First-principles data

With HSE12, we obtain for the (11-20) surface plane of BeHgS₂ (R3m) (5.6 Å thick film) an ionization energy of 6.72 eV.
Calculations on the (100) surface plane of MgCd₂S₂Se (Imm2) (10.4 Å thick film) with PBEsol+D3 yield an ionization energy of 6.07 eV.
Calculations on the (110) surface plane of antifluorite Mg₂C (7.7 Å thick film) with TASK yield an ionization energy of 3.65 eV.
Calculations on the (10-10) surface plane of Rb₂NaP (P6₃/mmc) (13.7 Å thick film) with sX-LDA yield an ionization energy of 2.48 eV.
Calculations on the (11-20) surface plane of Al₂BPAs₂ (P3m1) (3.7 Å thick film) with PBEsol yield an ionization energy of 4.99 eV.
With MVS, we obtain for the (100) surface plane of RbAuSeS₂ (C2/c) (12.1 Å thick film) (remark: doubtful: the cells may differ in a second way, such as a distortion that only some of them made, so their differences needn't come from the stated change) an ionization energy of 5.26 eV.
Calculations on a (10-10) thin film of Be₃N₂ (approximately 7 Å thick) with r2SCAN yield an ionization energy of 5.17 eV.
Calculations on the (110) surface plane of CdHgS₂ (I-42d) (4.1 Å thick film) with HISS yield an ionization energy of 6.60 eV.
Calculations on the (001) surface of CoAsTe (P213) (8.9 Å film) with r2SCAN+rVV10 yield an ionization energy of 4.94 eV.
Calculations on the (010) surface plane of Pb₄SnSTe₄ (Cm) (4.6 Å thick film) with PBEsol yield an ionization energy of 4.73 eV.
Calculations on the (100) surface plane of Cs₂HfCl₄Br₂ (C2/m) (19.1 Å thick film) with HISS+SOC yield an ionization energy of 7.35 eV.
Calculations on a neutral missing sulfur atom (v_S) (6-fold site) in a sheet of Sb₂STe₂ (40-site supercell) with rSCAN (remark: doubtful: the cells may differ in a second way, such as a distortion that only some of them made, so their differences needn't come from the stated change) yield an ionization energy of 5.51 eV.
With HSE06, we obtain for the (100) surface of Mg2ZnO3 (Cmc21) (4.9 Å film) an ionization energy of 6.16 eV.
With SCAN+rVV10, we obtain for a 2D sheet of Hf₄S₇Se an ionization energy of 6.39 eV.
Calculations on the (010) surface plane of In₃Ga₂AsSb₄ (Cm) (8.9 Å thick film) with HSE06 yield an ionization energy of 5.00 eV.
With HSE06+D3(BJ), we obtain for a 2D sheet of HfVSnS₆ (Cm) (1L) an ionization energy of 6.92 eV.
Calculations on the (010) surface of Fe2P2O7 (P21/c) (14.7 Å film) with r2SCAN yield an ionization energy of 4.22 eV.
Experimentally, TiO2 (P42/mnm) has an ionisation energy of 8.2 eV ((110) face). With vdW-DF-C09, we obtain for the (110) surface plane of TiO₂-II (7.0 Å thick film) an ionization energy of 7.41 eV.
Calculations on the (11-20) surface plane of KZnP (P6₃/mmc) (10.1 Å thick film) with LDA yield an ionization energy of 4.18 eV.
With optPBE-vdW, we obtain for a 2D sheet of ScBr₂I (C2/m) (N = 2 layers) an ionization energy of 6.92 eV.
With vdW-DF3-opt2, we obtain for the (100) surface plane of In₂Ga₃P₅ (I-4m2) (7.9 Å thick film) an ionization energy of 5.34 eV.
Calculations on the (010) surface plane of Pb₃CdSeTe₃ (Amm2) (8.8 Å thick film) with PBEsol yield an ionization energy of 4.76 eV.
Calculations on the (11-20) surface of LiN3 (R-3m) (8.1 Å film) with WC yield an ionization energy of 5.96 eV.
Calculations on the (11-20) surface plane of LiBaP (P6₃/mmc) (9.0 Å thick film) with WC yield an ionization energy of 2.89 eV.
With BEEF-vdW, we obtain for the (11-20) surface of YGaSe2 (R-3m) (4.0 Å film) an ionization energy of 5.35 eV.
With HSE06+D3, we obtain for a 2D sheet of ScBiSb₂Se₆ (Cm) (1L) (remark: doubtful) an ionization energy of 5.69 eV.
Calculations on a 2D sheet of Sn₄GeSe₁₀ (C2/m) (N = 2 layers) with LDA yield an ionization energy of 5.97 eV.
With r2SCAN, we obtain for the (010) surface of GaAlB2P4 (Cm) (7.0 Å film) an ionization energy of 5.65 eV.
With r2SCAN+D3(BJ)-ATM, we obtain for the (001) surface plane of CuTa₂O₆ (P-1) (17.8 Å thick film) (remark: not the ground state) an ionization energy of 5.35 eV.
With HSE06, we obtain for the (110) surface plane of Sr₂OTe (Cmcm) (12.2 Å thick film) an ionization energy of 4.79 eV.
Calculations on a sheet of H4NI (P4/nmm) (1 layer) with r2SCAN+D3(BJ) yield an ionization energy of 6.90 eV.
Calculations on the (010) surface plane of In₂PAs (Pmc2₁) (14.6 Å thick film) with optB86b-vdW yield an ionization energy of 5.00 eV.